Computed values

Task: estimate the GGA-PBEsol result for B3 BeSe (remark: without LO-TO splitting).
Answer: highest optical phonon frequency at Γ 511 cm⁻¹
As measured, BeSe (F-43m) has a highest zone-centre phonon of 501 cm⁻¹ (film, Raman scattering).

Task: estimate the HSE06 result for orthorhombic Al2 As2 Ga1 Sb1 in Imm2.
Answer: calculated band-gap energy 1.68 eV

Q: What does GGA-PBEsol give for orthorhombic Ca2 Mg2 S3 Se1 in Amm2?
A: The directional harmonic mean hole mass ⟨1/mh*⟩⁻¹ is 0.826 mₑ and the maximum phonon frequency at Γ (simulation cell) is 343.4 cm⁻¹.

Q: What does HSE06+D3(BJ) give for trigonal Ge2 S3 Se1 in P-3m1?
A: The electron band mass is 0.35 mₑ.

Q: What does GGA-PBEsol give for orthorhombic Ca1 Ga1 Pt2 Sr1 in Imm2?
A: The enthalpy of formation is -0.86 eV atom⁻¹.

Q: What does HSE06 give for AgCuZnGeTe4 in I-4 (+1.5% biaxial strain in the (001) plane)?
A: The mean atomic volume is 29.5 Å³ per atom.

Q: What does GGA-PBEsol give for tetragonal La2 Mg1 Y1 in P4mm?
A: The mean atomic volume is 30.7 Å³ per atom.

Task: estimate the PET-MAD-S 1.6 (machine-learned potential) result for orthorhombic Cd3 Se1 Te2 in Cmc2₁.
Answer: enthalpy of formation -0.63 eV atom⁻¹

Q: What does BEEF-vdW give for CaCu in Cmcm (on the lattice of SrCu)?
A: The lowest optical phonon frequency at Γ (imaginary shown as negative) is 93.89 cm⁻¹.

Task: estimate the HSE06 result for orthorhombic Ag1 Ca6 Pt1 in Amm2 (+2.25% [010] uniaxial strain).
Answer: N(E) within ~0.2 eV of EF 0.597 states/eV per atom, strain energy 1.091 meV/atom and longitudinal stress in uniaxial tension (+) or compression (−) 0.502 GPa

Task: estimate the GW (G0W0 from r2SCAN) result for orthorhombic Ge1 O8 Sn3 in Pmmm.
Answer: calculated band-gap energy 2.81 eV

Q: What does HISS+SOC give for CuHg2GaSe4 in I-4 (+0.75% shear strain between [110] and [001])?
A: The calculated band-gap energy is 0.85 eV.

Q: What does r²SCAN give for tetragonal Ca1 P4 Pt2 in I4/mmm?
A: The theoretical density is 6.996 g/cm^3, the mean distance to the closest neighbouring atom is 2.364 Å, the a-axis length is 6.915 Å, the lattice parameter c is 5.502 Å and the mean distance d_avg of the 4 nearest atoms from the Pt site is 2.366 Å.

Task: estimate the LDA result for rhombohedral Cl6 Cs1 In1 K2 in R3.
Answer: mean atomic volume 31.6 Å³ per atom

Task: estimate the GGA-PBEsol result for tetragonal Ag1 In1 Ni2 in P4/mmm.
Answer: N(E) within ~0.2 eV of EF 0.307 states/eV per atom, arithmetic mean of the Voigt and Reuss shear moduli 61.02 GPa, modulus of elasticity (Hill average) 161.6 GPa, single-crystal elastic constant C11 223.8 GPa, single-crystal elastic constant C12 100.6 GPa and single-crystal elastic constant C13 136.5 GPa

Task: estimate the B3LYP result for rhombohedral As1 B5 P1 Sb3 in R3m ((10-10) biaxial strain, ε∥ = +1.5%, ε⊥ = 0).
Answer: calculated band-gap energy 1.70 eV

Task: estimate the GGA-PBEsol result for Ir4Ga3Si in P4/mmm.
Answer: single-crystal elastic constant C33 316.1 GPa, single-crystal elastic constant C44 14.77 GPa and Voigt-Reuss-Hill Poisson ratio ν_VRH 0.408

Task: estimate the HISS result for Ni2AuGa in P4/mmm (remark: without LO-TO splitting).
Answer: highest optical phonon frequency at Γ 247 cm⁻¹

Task: estimate the r²SCAN result for B4PAsSb2 in Amm2 (-0.75% biaxial strain in the (010) plane).
Answer: lowest optical phonon frequency at Γ (imaginary shown as negative) 101.3 cm⁻¹, mean κ_lat (T = 300 K) 172.7 W/(m·K) and average lattice thermal conductivity of the isotopically pure crystal at 300 K 208.9 W/(m·K)

Q: What does PET-OMat-S (machine-learned potential) give for rhombohedral Ni1 Pd1 Si4 in R-3m (remark: doubtful: it relaxed to a cell whose proportions differ from the given one's by over 8%)?
A: The enthalpy of formation is -0.26 eV atom⁻¹.

Task: estimate the r²SCAN result for monoclinic Al1 Cs1 Se3 in Cc (+0.8% (001) biaxial strain).
Answer: lowest optical phonon frequency at Γ (imaginary shown as negative) 26.79 cm⁻¹

Q: What does LDA give for tetragonal Ag1 Ga2 Li1 S4 in I-42m?
A: The mean atomic volume is 19.4 Å³ per atom.

Q: What does GGA-PBEsol give for La2Ru4ZnSi3 in P-4m2?
A: The calculated band-gap energy is 0.00 eV.

Q: What does SCAN+rVV10 give for layered LiCoO₂ in R-3m?
A: The mean atomic volume is 7.9 Å³ per atom.
Experiment gives it a volume of 8.04 Å³/atom (298 K, diffraction).